According to PBE+D3, monoclinic In1 K1 Se2 (C2/c, #15) (remark: it relaxed far from the starting structure) has an a-axis length of 11.420 Å, a cell length b of 11.440 Å, a unit-cell parameter c of 15.359 Å and a crystallographic angle β of 96.91 deg. At the revPBE level, hexagonal B20 Eu9 Mg1 O41 S2 (P6₃/m, #176) shows a mean atomic volume of 10.7 Å^3/atom. According to HSE06, CoP3 (Im-3) has a C33 of 350 GPa, a C44 of 129 GPa and a C66 of 129 GPa. According to r2SCAN, Nb₂CAs MAX phase has a heat of formation of -0.76 eV atom⁻¹. At the rVV10 level, tetragonal Al1 Ge1 Na1 (P4/nmm, #129) shows a heat of formation of -0.20 eV atom⁻¹. In experiments on Cd3As2 (I41/acd), the formation enthalpy is -42 kJ/mol, or -0.087 eV per atom (give or take 0.017, by solution calorimetry). According to BEEF-vdW, with its ensemble's spread, α-tricadmium diarsenide (I4₁/acd, #142) has a heat of formation of -0.09 eV atom⁻¹. Experimentally, MnGeO3 (Pbca) has a volume of 12.20 Å³/atom (diffraction). According to r²SCAN+rVV10, orthopyroxene manganese metagermanate has a mean atomic volume of 12.0 Å^3/atom. In experiments on Ca2MgSi2O7 (P-421m), the static permittivity is 11.83 (in the basal plane, two-terminal capacitance at 1 MHz). According to HSEsol, melilite-type dicalcium magnesium disilicate has a static εr of 11.2. As measured, RbI (Fm-3m) has a highest zone-centre phonon of 76 cm⁻¹ (film, far-infrared transmission). According to r2SCAN, rock-salt RbI (Fm-3m) (remark: without LO-TO splitting) has an ω_max(Γ) of 75 cm⁻¹. When ZnGeP2 (I-42d) is measured, a = 5.465, c = 10.708 Å (chalcopyrite, single crystal). At the vdW-DF2 level, chalcopyrite zinc germanium diphosphide shows an a-axis length of 5.643 Å and a unit-cell parameter c of 11.132 Å. Measurements on Gd3Ga5O12 (Ia-3d) find a bulk modulus of 169 GPa (X-ray diffraction in a diamond-anvil cell to 10.2 GPa). According to r²SCAN0, GGG garnet has a K0 of 185 GPa. As measured, Pt2 Tm1 (Fd-3m) has a volume of 17.97 Å³/atom (diffraction). According to PBE0, cubic Pt2 Tm1 (Fd3̄m, #227) has a mean atomic volume of 18.2 Å^3/atom. At the revPBE level, euclase (BeAlSiO₄(OH)) shows a G_iso of 88.0 GPa, an aggregate Young's modulus of 218 GPa, a Poisson's ratio of a randomly oriented polycrystal of 0.236, a C11 of 253 GPa, a C12 of 73.4 GPa and a C13 of 90.3 GPa. Experiment gives GeSe (Pnma) a formation enthalpy of -50.3 kJ/mol (298.15 K, fluorine combustion calorimetry). According to vdW-DF-cx, orthorhombic germanium(II) selenide has a heat of formation of -0.24 eV atom⁻¹. According to r²SCAN+D3, K2ZnSn2Se6 (P4/ncc) has a heat of formation of -0.87 eV atom⁻¹. Experiment gives KTaO3 (Pm-3m) a shear modulus of 124 GPa, a Young's modulus of 316 GPa, a Poisson's ratio of 0.27, a C11 of 393.6 GPa and a C12 of 103 GPa (cubic, single crystal, 298 K). At the B3LYP level, cubic potassium metatantalate (KTaO₃) (Pm3̄m, #221) shows a G_iso of 131 GPa, an aggregate Young's modulus of 322 GPa, a Poisson's ratio of a randomly oriented polycrystal of 0.232, a C11 of 436 GPa, a C12 of 83.1 GPa and a C13 of 83.1 GPa. In the lab, NaBH4 (P42/nmc) shows a bulk modulus of 22.2 GPa (tetragonal). According to optB88-vdW, beta-sodium tetrahydridoborate (P4₂/nmc, #137) has a K0 of 22 GPa. At the r²SCAN0 level, orthorhombic LuFeO₃ (Pnma, #62) shows a heat of formation of -3.00 eV atom⁻¹. As measured, LuFe2 (Fd-3m) has a = 7.217 Å (MgCu2 type). According to vdW-DF-cx, cubic Laves phase LuFe₂ has an a-axis length of 7.019 Å. Experimentally, Tl2O (R-3m) has a formation enthalpy of -179 kJ/mol (298 K). According to HSE06+D3, rhombohedral dithallium oxide (Tl₂O) (R3̄m, #166) has a heat of formation of -0.49 eV atom⁻¹. Experiment gives TiTe2 (P-3m1) a band gap of 0 eV (metallic, no gap). According to OFR2, 1T-TiTe2 (P-3m1) has a calculated E_gap of 0.00 eV. In experiments on As1 K1 Se2 (P1), the volume is 30.79 Å³/atom (diffraction). According to vdW-DF3-opt2, monoclinic As1 K1 Se2 (Cc, #9) has a mean atomic volume of 30.0 Å^3/atom. According to BLYP, tetragonal Ba1 Mn2 P2 (I4/mmm, #139) (remark: in its own antiferromagnetic order) has a magnetic moment per atom of 0.00 Bohr magnetons per atom. Experimentally, NiWO4 (P2/c) has a formation enthalpy of -270.9 kcal/mol, or -1.958 eV/atom (298 K). At the r²SCAN+D4 level, monoclinic nickel tungsten oxide (NiWO₄) (P2/c, #13) shows a heat of formation of -2.02 eV atom⁻¹. Experimentally, Dy4GaSbS9 (Aea2) has a band gap of 2.58 eV (orthorhombic). At the HSE06 level, Dy4GaSbS9 (Aea2) (remark: 4f levels left out) shows a calculated E_gap of 3.15 eV. According to r²SCAN, Reuss's bound, as under hydrostatic pressure, CeNiC2 (Amm2) has a K0 of 135 GPa. In the lab, Cs1 Cu2 I3 (Cmcm) shows a volume of 34.94 Å³/atom (diffraction). According to vdW-DF2, orthorhombic Cs1 Cu2 I3 (Cmcm, #63) has a mean atomic volume of 39.6 Å^3/atom. At the PBE+D3 level, neodymium ferrite perovskite (remark: in its own antiferromagnetic order; 4f moments left out) shows a magnetic moment per atom of 0.00 Bohr magnetons per atom. In the lab, Mn3 O8 Ta2 (I41/a) shows a volume of 11.81 Å³/atom (100 K, diffraction). At the r²SCAN+D4 level, tetragonal Mn3 O8 Ta2 (I4₁/a, #88) shows a mean atomic volume of 11.8 Å^3/atom. Experiment gives CrO2 (P42/mnm) a = 4.41 Å. At the AM05 level, rutile CrO2 (P42/mnm) shows an a-axis length of 4.399 Å and a unit-cell parameter c of 2.882 Å. Experiment gives Ni2HfAl (Fm-3m) a = 6.08 Å. At the vdW-DF3-opt2 level, Heusler Ni₂HfAl (Fm3̄m, #225) shows an a-axis length of 6.050 Å. At the MS2 level, hexagonal B2 Co3 Y1 (P6/mmm, #191) shows a heat of formation of -0.37 eV atom⁻¹.